Simulation summary

| Compound | Symmetry | Case | Method | Remark | Result | measured |
|---|---|---|---|---|---|---|
| 3C-SiC | F-43m | (110) surface, 10.8 Å film, hydrogen-capped | GGA-PBE | - | valence band maximum below the vacuum level 5.09 eV | - |
| CuPt-type Ga2AsSb | - | Si_As, substituted fraction x = 1/7 | GGA-PBE | - | substitution energy E_sub 0.96 eV | - |
| trigonal ZnMgSe2 | P3m1 | (11-20) surface, 8.3 Å thick film | GGA-PBE | - | calculated minimum vertical band gap 2.281 eV | - |
| tetragonal Fe2CaPAs | I4mm | - | PET-OMat-S (machine-learned potential) | without LO-TO splitting | highest optical phonon frequency at Γ 400 cm-1 | - |
| monoclinic SnIn | C2/m | - | revPBE | - | density of states within about 0.2 eV of the Fermi energy 0.480 states/eV per atom; mean carrier speed at the Fermi energy 12.40 10⁵ m/s | - |
| tetragonal Tc2ThSi2 | I4/mmm | Sn_Si, at a (001) biaxial strain of +1.6% (ordered structure's axes), site fraction 1/10 | MACE-MPA-0 (machine-learned potential) | - | substitution energy E_sub 1.73 eV | - |
| rhombohedral C | R-3 | (10-11) surface, slab thickness 10.2 Å, H-passivated | PET-MAD-S 1.6 (machine-learned potential) | - | surface energy referenced to the bulk and molecular H2 -1.674 J/m2 | - |
| alpha′-Ag3In | Pm-3m | (111) surface, 12.2 Å film | SevenNet-0 (machine-learned potential) | - | surface formation energy 0.56 J/m2 | - |
| hexagonal WSeTe | P63mc | ultrathin sheet, N = 3 layers | rev-vdW-DF2 | doubtful | electron affinity 5.24 eV | - |
| β-Si3N4 | - | (0001) surface, 4.4 Å thick film | LDA | - | electron affinity 4.85 eV | Si3N4 (amorphous): electron affinity 2.1 eV |
| orthorhombic Ti3HfN2 | Amm2 | - | PET-OMAD-S (machine-learned potential) | - | formation energy per atom -1.44 eV atom⁻¹ | - |
| CdNiTi2O6 | R3 | Bi substituting for Cd, 1 in 4 | GGA-PBE | - | net spin magnetic moment per cell 7.001 μB; largest on-site spin moment 1.466 μB | - |
| monoclinic VTa3O10 | Pm | F_O (site 1 of 10), with 2.5% fluorine | PBEsol+U | - | net spin magnetic moment per cell 1 μB; largest on-site spin moment 0.543 μB | - |
| A-type Lu2O3 | P-3m1 | (0001) surface, 11.4 Å thick film | HSEsol | - | electron affinity 2.44 eV | Lu2O3 (Ia-3): electron affinity 2 eV |
| 2H-LaBr2 | - | ultrathin sheet, N = 2 layers | PBE+D3(BJ) | - | density of states within about 0.2 eV of the Fermi energy 1.450 states/eV per atom | - |
| Bi4Se3Te3 | P2/m | - | PBE+D3(BJ) | - | a-axis length 7.380 angstrom; lattice parameter b 4.261 angstrom; c 10.07 angstrom; density 7.850 g/cm³; average distance from each atom to its closest neighbor 2.967 angstrom; lattice angle β of the conventional cell 103.6 ° | - |
| MgZn4S5 | R3m | - | PET-OMat-S (machine-learned potential) | - | single-crystal elastic constant C44 25.11 GPa | - |
| GeHfO3 | - | sheet | PBE0@PBE | - | electron affinity 2.08 eV | - |
| orthorhombic PbGeO4 | Pmn21 | V_Ge^{0}, 24-site supercell, all Δμ = 0 relative to the elemental phases | PET-OMat-S (machine-learned potential) | - | formation energy 10.20 eV | - |
| 1T-NbS2 | P-3m1 | ultrathin sheet, 1 layer thick | LDA (VWN) | - | density of states within about 0.2 eV of the Fermi energy 0.606 states/eV per atom | - |
| C54 TiSi2 | Fddd | (001) surface, 8.5 Å film | PW91 | - | density of states within about 0.2 eV of the Fermi energy 0.749 states/eV per atom | - |
| bcc Fe | - | (001) surface, 15.6 Å thick film | GGA-PBE | - | surface formation energy 2.52 J/m2 | Fe (α (bcc), Im-3m): mean surface energy 2.2 J/m² |
| orthorhombic IrTaSi | Pnma | Ga_Si, with 25% gallium | SCAN | - | density of states within about 0.4 eV of the Fermi energy 0.374 states/eV per atom | - |
| trigonal CuMgSrSb2 | P3m1 | - | GGA-PBEsol | - | density of states within about 0.4 eV of the Fermi energy 0.438 states/eV per atom | - |
| MoTe2 | P21/m | sheet, 2 layers | LDA | - | calculated bandgap 0.00 eV | MoTe2 (1T', P21/m): optical gap 0.06 eV (monolayer, mechanically exfoliated, approximate, FTIR absorption) |
| Al6As5P | P31m | - | GGA-PBE | doubtful | conduction-band effective mass 0.19 m₀ | - |
| InGa2P2As | Imm2 | (100) surface, 6.1 Å film | GGA-PBEsol | - | calculated minimum vertical band gap 0.933 eV | - |
| cubic Nb | Im-3m | - | revPBE | - | density of states within about 0.2 eV of the Fermi energy 1.551 states/eV per atom; mean carrier speed at the Fermi energy 5.503 10⁵ m/s | - |
| Ga2Al5 | R-3m | - | PET-OMAD-S (machine-learned potential) | - | G_VRH 23.08 GPa; Young's modulus E in the Hill approximation 62.70 GPa; single-crystal elastic constant C11 107.5 GPa; single-crystal elastic constant C12 56.96 GPa; single-crystal elastic constant C13 56.32 GPa; single-crystal elastic constant C33 109.9 GPa | - |
| tetragonal SiO2 | I-4 | - | BKS (force field) | doubtful | volume 15.4 Å^3/atom | SiO2 (P3221): volume 12.55 Å³/atom (diffraction) |
| tetragonal TiBrCl | P4/nmm | (100) surface, 6.6 Å thick film | LDA | doubtful: the gap is so narrow that the bands may be crossed or inverted | calculated bandgap 0.12 eV | - |
| MoSi2-type Au2Al | I4/mmm | (001) surface, 17.5 Å film | vdW-DF-cx | - | surface formation energy 1.80 J/m2 | - |